When tetragonal Al₅Rh₄Ru(110) surface [P4/mmm] (6.3 Å film) is calculated with HSE12 (remark: doubtful), the work function is 4.73 eV.

When ZrTiO4 [P-421m] is calculated with HSE06, the theoretical band gap is 3.92 eV. As measured, ZrTiO4 (alloy, Pbcn) has a band gap of 3.65 eV (diffuse reflectance at room temperature).

We ran HSE06+D3 on a sheet of CaSn2O3 [Pnma] (1 layer) and found that its theoretical smallest direct gap is 2.938 eV.

We ran r2SCAN on Zr substituting for Au in B11 TiAu [P4/nmm] (6.25% Zr) and found that its density of states within about 0.4 eV of the Fermi level is 0.672 states/eV per atom.

When a slab cut parallel to the (112̄0) plane of InNbS₂ (about 8 Å thick, with V for the outermost Nb) is calculated with r2SCAN, the work function is 4.46 eV.

We ran PBEsol on orthorhombic AlAuCaSr [Amm2] and found that its volume is 28.2 Å³/atom.

When monoclinic AgBaCuSSe [C2/m] is calculated with BEEF-vdW (remark: doubtful), the electron effective mass is 0.25 m_e.

When tetragonal Co₃Cu₃Ni(100) surface [I4mm] (5.0 Å film) is calculated with r2SCAN, the work function is 4.56 eV.

When an atomically thin sheet of monoclinic Se₄SnTi [C2/m] (1 layer) is calculated with vdW-DF-C09, the density of states within about 0.2 eV of the Fermi level is 0.235 states/eV per atom.

We ran r2SCAN on PtTiAl3 [P3m1] and found that its lattice constant a is 4.251 Å, its lattice constant c is 5.490 Å, its density is 6.261 g/cm³, its mean distance to the nearest neighbour is 2.578 Å and its mean distance from Ti to its 11 nearest neighbours is 2.805 Å.

When Mn substituting for Co in TaCoNiSi3 [R3m] (1 in 4) is calculated with r2SCAN+rVV10, the substitution energy is 0.97 eV.

When rhombohedral CdPb₂Se₄Sn [R3m] is calculated with PBEsol, the bulk modulus is 58 GPa.